Simulation summary

1. HfFe2O in No. 65, spins 120° spiral: AM05 net magnetization 0.00 μB per atom
2. YPd5Se in P4/mmm: LDA (remark: doubtful) real refractive index (589 nm) 2.928, imaginary part of the refractive index at 589 nm 3.028
3. Ag3PS4 in No. 31, -1.2% uniaxial strain along [010]: PBEsol volume 20.6 A^3/atom; vs lab value: unstrained Ag3PS4 (Pmn21): volume 21.32 Å³/atom (diffraction)
4. Sn2TeSe6 in No. 162: MACE-MPA-0+D3(BJ) (machine-learned potential) heat of formation -0.30 eV per atom
5. Pb3Si13 in No. 160, at 2 GPa: PBEsol volume 22.4 A^3/atom
6. La2AsN in No. 123, +2.4% uniaxial strain along [110]: r2SCAN average Poisson strain -0.406 %
7. Sb2Te3 in No. 167, -1% uniaxial strain along [1-100]: HSE06 volume 40.2 A^3/atom; vs lab value: unstrained Sb2Te3 (R-3m): volume 31.24 Å³/atom (diffraction)
8. IrPt2PdSi4 in No. 6: LDA DOS within ~0.2 eV of E_F 0.225 states/eV per atom
9. VSe2 in No. 164, spins ferromagnetic: LDA DOS within ~0.4 eV of E_F 0.651 states/eV per atom, maximum local spin moment 0.000 μB
10. Ba2ScAuS6 in No. 225: MACE-MPA-0 (machine-learned potential) volume 24.8 A^3/atom
11. Sc2In3AlN6 in No. 156: GW (G0W0@r2SCAN) calculated energy gap 2.13 eV
12. Ni2PdAl in No. 123, on the lattice of PdPt2Al: LDA net magnetization 0.04 μB per atom
13. Sn3HfSSe7 in No. 8: r2SCAN+rVV10 heat of formation -0.72 eV per atom
14. BaSrMnZn2As2O2 in No. 107: PBEsol volume 17.8 A^3/atom
15. C26H18Se2 in No. 2, at 1 GPa: HSE06+D3(BJ) (remark: without LO-TO splitting) highest-frequency Γ mode without LO–TO splitting 3253 cm^-1
16. FeNi2S4 in No. 12: r2SCAN (remark: doubtful: it relaxed to a cell whose proportions differ from the given one's by over 8%; without LO-TO splitting) highest-frequency Γ mode without LO–TO splitting 362 cm^-1
17. Sr4PSbICl in P-1, P-1 order: PBEsol (remark: doubtful) hole conductivity effective mass (directional harmonic mean) 0.625 m₀
18. AgAlS2 in No. 160: PBEsol calculated energy gap 1.66 eV; vs lab value: AgAlS2 (I-42d): band gap 3.13 eV (single crystal, room-temperature gap)
19. La3CuSnSe7 in No. 173, +2% biaxial strain in the (0001) plane: HLE17 calculated E_g^dir 0.987 eV
20. PbMnWO6 in No. 149, on the lattice of BaMnWO6: r2SCAN bulk elastic modulus 78 GPa
21. In4Ga2AlP7 in No. 160, +1% uniaxial strain along [1-100]: PBEsol calculated energy gap 0.66 eV
22. ZnFeIr2 in No. 225: PET-OMat-S (machine-learned potential) volume 13.7 A^3/atom
23. MnIrPt6 in I4/mmm: MS0 calculated energy gap 0.00 eV
24. Sr3Ge2O7 in No. 139: SevenNet-0 (machine-learned potential) Voigt–Reuss–Hill shear modulus 75.02 GPa, E_VRH 188.1 GPa, highest Gamma-point phonon wavenumber of the calculated cell 653.3 cm^-1, Poisson's ratio ν_H in the Hill approximation 0.254, longitudinal wave speed c_L in a polycrystal 6.320 km/s, aggregate shear-wave velocity V_S 3.631 km/s